Q: What does GGA-PBEsol give for tetragonal LaYTi2O6 (space group #123) (at 9 GPa)?
A: The lattice constant a is 5.410 Å, the lattice constant c is 3.814 Å, the density is 6.239 g/cm³, the mean distance to the nearest neighbour is 2.066 Å, the shortest distance from O to its first shell of neighbours is 1.907 Å and the longest distance from O to its first shell of neighbours is 1.913 Å.

Task: estimate the GGA-PBEsol result for rhombohedral HfZrCN (space group #160) (-1.6% (0001) biaxial strain).
Answer: calculated band gap 0.00 eV

Q: What does PET-OMat-S (machine-learned potential) give for tetragonal NiCoPtAl3 (space group #99)?
A: The volume is 12.8 Å³/atom.

Task: estimate the DFT-LDA result for cubic perovskite caesium cadmium bromide (at the lattice parameters of CsGeBr3) (remark: doubtful).
Answer: hole mass (harmonic mean over directions) 0.433 m_e

Task: estimate the GGA-PBEsol result for monoclinic Y3AlO6 (space group #8).
Answer: formation energy -3.31 eV/atom

Q: What does GGA-PBEsol give for monoclinic SrYbMg4Bi4 (space group #12) (remark: 4f levels left out)?
A: The hole mass (harmonic mean over directions) is 0.083 m_e.

Task: estimate the PET-OMAD-S (machine-learned potential) result for trigonal In2GaP2Sb (space group #156).
Answer: formation energy -0.12 eV/atom

Task: estimate the rSCAN result for rhombohedral Ag3SCl (space group #146).
Answer: calculated band gap 0.96 eV

Q: What does DFT-LDA give for cubic indium(III) nitride ((001) plane strained biaxially by -4.5%, remaining dimensions unchanged)?
A: The energy relative to the unstrained cell is 66.13 meV/atom and the mean in-plane stress, positive in tension is -17.00 GPa.

Task: estimate the r²SCAN result for tetragonal ZrTiCo2As2 (space group #115).
Answer: volume 15.4 Å³/atom

Q: What does GGA-PBE give for tetragonal perovskite BTO?
A: The calculated smallest direct gap is 2.273 eV.
Measurements on it find a smallest direct gap of 3.05 eV (tetragonal, single crystal, 298 K, from k^2 extrapolation, optical absorption edge).

Q: What does revPBE give for Ba2ZrTiO6 (space group Fm-3m) (at 20 GPa)?
A: The calculated smallest direct gap is 2.613 eV.

Q: What does PET-OMat-S (machine-learned potential) give for rhombohedral Bi2RuFeO6 (space group #146) (remark: not the ground state)?
A: The shear modulus (Hill average) is 32.93 GPa, the Young's modulus (Hill average) is 89.35 GPa, the elastic constant C11 is 187.0 GPa, the elastic constant C12 is 127.2 GPa, the elastic constant C13 is 70.68 GPa and the elastic constant C33 is 104.2 GPa.

Q: What does WC give for monoclinic GaAl3PAs3 (space group #8) (under uniaxial strain of +0.8% in the [010] direction)?
A: The calculated band gap is 1.30 eV.

Task: estimate the rev-vdW-DF2 result for Al3B5N8 (space group Pmm2).
Answer: mean electron effective mass 0.66 m_e

Task: estimate the DFT-LDA result for tetragonal TlInAs2 (space group #123).
Answer: density of states within about 0.2 eV of the Fermi level 0.391 states/eV per atom and mean Fermi velocity 8.060 10⁵ m/s

Q: What does RPBE give for tetragonal VHfCN (space group #123) (at the lattice parameters of TiHfCN)?
A: The density of states within about 0.2 eV of the Fermi level is 0.812 states/eV per atom, the mean Fermi velocity is 2.798 10⁵ m/s and the spin polarisation near the Fermi level is 67.26 %.

Q: What does MACE-MPA-0 (machine-learned potential) give for orthorhombic FeCoPtNi (space group #47) (under uniaxial strain of +1.5% in the [010] direction)?
A: The volume is 12.7 Å³/atom.

Task: estimate the GGA-PBE result for orthorhombic WMoGe2Si2 (space group #38) (+2% (001) biaxial strain).
Answer: volume 15.0 Å³/atom

Q: What does r²SCAN give for Y2ScNbO7 (space group Cm) (-1.2% biaxial strain in the (010) plane)?
A: The calculated band gap is 4.63 eV.

Q: What does MACE-MPA-0 (machine-learned potential) give for orthorhombic hafnium germanate (space group #65) (-2.4% (010) biaxial strain)?
A: The energy relative to the unstrained cell is 24.77 meV/atom and the mean in-plane stress, positive in tension is -15.59 GPa.

Q: What does GGA-PBE give for CsCl-type IrAl?
A: The mean Fermi velocity is 4.392 10⁵ m/s, the shear modulus (Hill average) is 93.40 GPa, the Young's modulus (Hill average) is 246.5 GPa, the elastic constant C11 is 302.5 GPa, the elastic constant C12 is 190.0 GPa and the elastic constant C44 is 131.2 GPa.

Q: What does MACE-MPA-0 (machine-learned potential) give for rhombohedral WMoZn12 (space group #166)?
A: The elastic constant C44 is 55.51 GPa, the Poisson's ratio (Hill average) is 0.294, the longitudinal speed of sound in a polycrystal is 5.243 km/s, the transverse speed of sound in a polycrystal is 2.834 km/s and the elastic Debye temperature is 371.9 K.

Q: What does HSE give for BaCaRe2H18 (space group P-3m1) (+3.6% uniaxial strain along [0001], other dimensions held)?
A: The calculated band gap is 4.74 eV.

Q: What does GGA-PBEsol give for hcp lanthanum (space group #194)?
A: The volume is 34.5 Å³/atom.
Measurements on La (Fm-3m) find a volume of 37.13 Å³/atom (diffraction).

Task: estimate the LAK result for HfTi7N8 (space group P2/m) (remark: doubtful: it includes the strain energy of another functional's geometry).
Answer: formation energy -1.81 eV/atom

Q: What does GGA-PBEsol give for CoSe (space group P63/mmc)?
A: The density of states within about 0.2 eV of the Fermi level is 0.928 states/eV per atom and the mean Fermi velocity is 3.229 10⁵ m/s.

Task: estimate the r²SCAN result for rhombohedral SrFe2HfO6 (space group #146) (+3% (0001) biaxial strain) (remark: doubtful).
Answer: mean electron effective mass 5.59 m_e

Task: estimate the DFT-LDA result for a free-standing 2D crystal of In2TeSe.
Answer: calculated smallest direct gap 1.064 eV

Task: estimate the PET-OMat-S (machine-learned potential) result for monoclinic WMoSi4 (space group #3).
Answer: bulk modulus 205 GPa

Task: estimate the GGA-PBE result for monoclinic Pb8S2Se5Te (space group #6) (remark: doubtful).
Answer: mean electron effective mass 0.14 m_e

Q: What does HSE06@PBE give for cubic sodium thioarsenate (space group #217) (at the lattice parameters of Na3SbS4)?
A: The calculated band gap is 2.80 eV.